DFT results

According to DFT (LDA), LaGe5 (Immm) (+2.25% biaxial strain in the (100) plane) (remark: without LO-TO splitting) has a highest Γ-point phonon frequency of 202 cm⁻¹.
According to DFT-PBEsol, MgHg4S4Se (R3m) (under biaxial strain of -0.8% in the (0001) plane) (remark: without LO-TO splitting) has a highest Γ-point phonon frequency of 352 cm⁻¹.
At the WC level, Ca2MgF6 (I4/mmm) (remark: without LO-TO splitting) shows a highest Γ-point phonon frequency of 652 cm⁻¹.
According to DFT-HSE06, Ti2MoSn (P4/mmm) (remark: without LO-TO splitting) has a highest Γ-point phonon frequency of 297 cm⁻¹.
At the GAM level, Cs2Pb2O3 (R-3m) (remark: without LO-TO splitting) shows a highest Γ-point phonon frequency of 562 cm⁻¹.
According to MACE-MPA-0 (machine-learned potential), W3S8O (Cmmm) (remark: without LO-TO splitting) has a highest Γ-point phonon frequency of 425 cm⁻¹.
At the SevenNet-l3i5 (machine-learned potential) level, CaRhNiSi2 (I-4m2) (+2.4% uniaxial strain parallel to [110]) (remark: without LO-TO splitting) shows a highest Γ-point phonon frequency of 346 cm⁻¹.
According to DFT-PBEsol, InAl3P2Sb2 (P-4m2) (in the unit cell of InGa3P2Sb2) (remark: without LO-TO splitting) has a highest Γ-point phonon frequency of 386 cm⁻¹.
According to HSE06+D3, AuS2Cl (C2221) (remark: without LO-TO splitting) has a highest Γ-point phonon frequency of 668 cm⁻¹.
At the DFT-r2SCAN level, InGa2N2As (P3m1) (+3.6% biaxial (10-10) strain at constant perpendicular cell length) (remark: without LO-TO splitting) shows a highest Γ-point phonon frequency of 592 cm⁻¹.
At the DFT-PBEsol level, LiNbS3 (Amm2) (remark: without LO-TO splitting) shows a highest Γ-point phonon frequency of 442 cm⁻¹.
At the DFT-HSE06 level, KNa2P (Fm-3m) (remark: without LO-TO splitting) shows a highest Γ-point phonon frequency of 170 cm⁻¹.
At the DFT-PBEsol level, orthorhombic ZnSiN2 (Pna21) (sheared by +1.8% between the [001] and [100] axes) (remark: without LO-TO splitting) shows a highest Γ-point phonon frequency of 922 cm⁻¹.
At the PET-OMat-S (machine-learned potential) level, CsErS2 (R-3m) (-2.4% biaxial strain in the (0001) plane) (remark: without LO-TO splitting) shows a highest Γ-point phonon frequency of 278 cm⁻¹.
At the HSE06+D3(BJ) level, TaS2 (R-3m) (sheared by +2.25% between the [11-20] and [1-100] axes) (remark: without LO-TO splitting) shows a highest Γ-point phonon frequency of 404 cm⁻¹. In the lab, unstrained TaS2 (2H, P63/mmc) shows a highest zone-centre phonon of 400 cm⁻¹ (Raman spectroscopy).
According to PBEsol+D4, CsNaPH (P3m1) (P = 2 GPa) (remark: without LO-TO splitting) has a highest Γ-point phonon frequency of 2148 cm⁻¹.